Simulation summary

Task: estimate the vdW-DF-cx result for Mo2ZrO8 [C2/m].
Answer: calculated bandgap energy 2.87 eV

Task: estimate the r²SCAN+U result for CoHo3O6 [Cmc21] (remark: 4f levels left out).
Answer: calculated bandgap energy 1.95 eV

Task: estimate the HSEsol result for Cd16Hg8Mg8TeSe31 [Cm].
Answer: calculated bandgap energy 1.50 eV

Q: What does HSEsol give for CdHgOSe [Pca21]?
A: The calculated bandgap energy is 0.18 eV.

Task: estimate the HSE06 hybrid DFT result for ordered HgTe0.75Se0.25 [I-42m].
Answer: calculated bandgap energy 0.00 eV

Q: What does HSE06 hybrid DFT give for tetradymite (Bi2Te2S) [R-3m]?
A: The calculated bandgap energy is 0.78 eV.
In the lab, Bi2Te2S (R-3m) shows a band gap of 0.22 eV (polycrystal, from the Seebeck coefficient against temperature).

Q: What does HSE06 hybrid DFT give for AgYO2 [P63/mmc]?
A: The calculated bandgap energy is 3.85 eV.

Task: estimate the HSE06 hybrid DFT result for Cd2SeO5 [C2/c].
Answer: calculated bandgap energy 1.79 eV